According to DFT-PBE, LiGaS₂ [#156] has a computed band gap of 0.54 eV. When LiGaS2 (orthorhombic Pna21) is measured, the band gap is 4.15 eV (single crystal, optical absorption).

At the SCAN level, InSb [P63/mmc] shows a computed band gap of 0.00 eV. Experimentally, InSb (zincblende, F-43m) has a band gap of 0.17 eV (300 K).

According to HSE06+SOC, trigonal Te (+1.6% biaxial strain in the (0001) plane) (remark: doubtful: the step to a band edge, which was taken from another method's bands, may not hold here) has a computed band gap of 0.26 eV. When unstrained Te (P3121) is measured, the band gap is 0.33 eV.

According to HSE03, ordered Ge₀.₂₅Si₀.₇₅ [#11] (at 1.5 GPa) has a computed band gap of 0.69 eV.

At the DFT-PBEsol level, PtCu₅ [#12] (+1% uniaxial strain along [001], other dimensions held) shows a computed band gap of 0.00 eV.

According to DFT-PBE, Mg2Zn3O5 [Imm2] (-3% uniaxial strain along [100]) has a computed band gap of 1.47 eV. Experiment gives Zn0.6Mg0.4O (alloy, wurtzite, P63mc) an optical gap of 4.35 eV (film, 298 K, direct-gap plot, excitonic edge, barrier layer, optical transmittance).

According to HSE06@PBE, ordered MgS₀.₅Se₀.₂₅Te₀.₂₅ [#10] has a computed band gap of 1.53 eV.

At the AM05 level, Ta₂TiC₃ [#139] shows a computed band gap of 0.00 eV.